Computed values

Calculations on BiSbSe3 (Cc) with HSE yield a calculated lowest direct bandgap of 1.191 eV. With HLE17, we obtain for orthorhombic CsRb2CdF5 (No. 71) (-2.25% (100) biaxial strain) a calculated lowest direct bandgap of 6.345 eV. Calculations on monoclinic SnGeSi4N8 (No. 6) (+1% strain along the [100] axis, no transverse cell relaxation) with r²SCAN yield a calculated lowest direct bandgap of 3.312 eV. With HSE, we obtain for rock-salt KBr (Fm-3m) (-1.5% uniaxial strain along [111]) a calculated lowest direct bandgap of 5.523 eV. Measurements on unstrained KBr (Fm-3m) find a band gap of 7.5 eV. Calculations on tetragonal germanium (No. 96) (+3% (100) biaxial strain) with GGA-PBEsol yield a calculated lowest direct bandgap of 0.182 eV. Calculations on rhombohedral Bi2Se2Te (No. 160) (+2% (0001) biaxial strain) with PBE0 yield a calculated lowest direct bandgap of 1.157 eV. In experiments on unstrained Bi2Se2Te (alloy, R-3m), the band gap is 0.25 eV (ARPES at 10-80 K). Calculations on trigonal Pb3P2Se6 (No. 147) (-1% [1-100] uniaxial strain) with HSE yield a calculated lowest direct bandgap of 1.898 eV, a strain energy per atom of 0.265 meV atom⁻¹ and a uniaxial normal stress (compression negative) of -0.255 GPa. Calculations on rhombohedral Ca2AuO2Cl (No. 166) (+2% biaxial strain in (0001), no Poisson relaxation) with rSCAN yield a calculated lowest direct bandgap of 3.267 eV. With MS1, we obtain for monoclinic ScAgV2O7 (No. 5) (-2.4% [100] uniaxial strain) a calculated lowest direct bandgap of 2.326 eV. Calculations on NaCdI3 (R-3) (-1% biaxial strain in the (0001) plane) with RS-DDH yield a calculated lowest direct bandgap of 3.894 eV. Calculations on Ge2TeS3 (C2) (+1% uniaxial strain along [010]) with HSEsol yield a calculated lowest direct bandgap of 2.704 eV and a median optical excitation energy of 5.966 eV. Calculations on cubic perovskite strontium metasilicate with HSE yield a calculated lowest direct bandgap of 5.454 eV and a harmonic mean of the directional hole effective masses of 0.859 m0. With HSE, we obtain for cubic LiLuRhSb (No. 216) (using the LiScRhSb cell parameters) a calculated lowest direct bandgap of 1.493 eV and a harmonic mean of the directional hole effective masses of 0.242 m0. Calculations on tetragonal Cs2AgBr7 (No. 139) with WC yield a calculated lowest direct bandgap of 0.693 eV. Calculations on monoclinic Sc4TeSe5 (No. 5) (+3.6% [100] uniaxial strain) with DD-RSH-CAM yield a calculated lowest direct bandgap of 1.962 eV. With r²SCAN+D3(BJ), we obtain for rhombohedral Sb2SSe2 (No. 160) a calculated lowest direct bandgap of 0.533 eV. In the lab, Sb2SSe2 (alloy, Pnma) shows a band gap of 1.25 eV (nanostructure, optical absorption). Calculations on NaNCO (R3m) (at 8 GPa) with GW (G0W0@PBE) yield a calculated lowest direct bandgap of 8.035 eV. With GW (G0W0@r²SCAN), we obtain for cubic rubidium cadmium fluoride a calculated lowest direct bandgap of 8.094 eV and a median optical excitation energy of 17.99 eV. With HSE, we obtain for okayamalite (Ca2B2SiO7) a calculated lowest direct bandgap of 7.841 eV. Calculations on rhombohedral Ge2SSe (No. 160) with HISS+SOC yield a calculated lowest direct bandgap of 1.679 eV. In the lab, Ge2SSe (alloy, Pnma) shows a smallest direct gap of 1.38 eV (polarised absorption and photoreflectance). Calculations on triclinic C10H8Cl2F2N2Pt (No. 2) with HISS yield a calculated lowest direct bandgap of 4.316 eV. With rVV10, we obtain for orthorhombic SiH3BrClF (No. 62) a calculated lowest direct bandgap of 1.962 eV. With EV93, we obtain for monoclinic CH5NS2 (No. 7) (under an applied pressure of 4 GPa) a calculated lowest direct bandgap of 1.482 eV. Calculations on trigonal InGaSSe2 (No. 156) (using the InSbSSe2 cell parameters) with HSE yield a calculated lowest direct bandgap of 1.191 eV.